TiCrC (R3m, no. 160) | PBEsol | volume 11.2 A^3/atom
C10H10Cl2HgN6O2 (P-1, no. 2) | PET-OMAD-S+D3(BJ) (machine-learned potential) | volume 10.5 A^3/atom; vs lab value: volume = 11.54 Å³/atom (298 K, diffraction)